Simulation summary

Within PBEsol, nisbite (nickel diantimonide) (+1.2% isotropic strain within the (001) plane) is found to have a near-Fermi-level density of states (DOS, window half-width ≈ 0.2 eV) of 0.456 states/eV per atom.
InGaP2 in Pmn2_1 was studied in LDA, where its effective mass of electrons equals 0.07 m₀. When InGaP2 (alloy, F-43m) is measured, the electron mass is 0.092 m_e (film, optically detected cyclotron resonance).